Simulation summary

Q: What does PBE give for LuInGa2O6 (Cm) (on the lattice of ScInGa2O6)?
A: The average nearest-neighbour interatomic distance is 1.951 Å and the Lu-site bond length averaged over the 6 nearest neighbours is 2.178 Å.

Experimentally, TiSe2 (P-3m1) at ambient pressure has a volume of 21.80 Å³/atom (diffraction).
Task: estimate the r2SCAN+D3(BJ) result for 1T-TiSe2 (P-3m1) (at 1.5 GPa).
Answer: cell volume per atom 21 Å³/atom